Computed values

Ga4SSe3 (space group P3m1) by r2SCAN+D3(BJ) -> atomic volume 24 Å³/atom
BiCsSeTe (space group Pmm2) by DFT (PBEsol) -> atomic volume 50 Å³/atom
Mo2W3 (space group Fmmm), biaxially strained by -3.6% in the (100) plane by DFT (PBEsol) -> atomic volume 15 Å³/atom
BrClCs2 (space group P4/mmm), biaxially strained by +3.6% in the (001) plane by PET-OMAD-S (machine-learned potential) -> atomic volume 38 Å³/atom
Hf3Zr3Ti2O16 (space group C2), -0.5% biaxial strain in the (010) plane by SevenNet-l3i5 (machine-learned potential) -> atomic volume 11 Å³/atom
SSe7W4 (space group P3m1), +1.2% uniaxial deformation along [1-100] by PET-MAD-S 1.6+D3(BJ) (machine-learned potential) -> atomic volume 21 Å³/atom
calcite-type BO3V, biaxially strained by +1% in the (0001) plane by DFT (PBE) -> atomic volume 9 Å³/atom; vs lab value: unstrained BO3V (R-3c): volume = 8.64 Å³/atom (diffraction)
wurtzite CuI (space group P63mc) by MACE-MPA-0+D3(BJ) (machine-learned potential) -> atomic volume 27 Å³/atom; vs lab value: volume = 28.51 Å³/atom (diffraction)